With GAM, we obtain for Sn2Ge2SSe3 (I4/mmm, No. 139) (remark: without LO-TO splitting) a top zone-centre optical mode of 127 cm-1. Calculations on Ca3FeRuO8 (R3m, No. 160) with PET-OMat-S (machine-learned potential) (remark: without LO-TO splitting) yield a top zone-centre optical mode of 853 cm-1. With PET-MAD-S 1.6 (machine-learned potential), we obtain for Pb5GeSn4 (R3m) (remark: without LO-TO splitting) a top zone-centre optical mode of 176 cm-1. With PBEsol, we obtain for C40 CrSi2 (P6222) (-0.5% uniaxial strain along [0001]) (remark: without LO-TO splitting) a top zone-centre optical mode of 487 cm-1. As measured, unstrained CrSi2 (P6422) has a highest zone-centre phonon of 456 cm⁻¹ (single crystal, 295 K, circularly polarised Raman).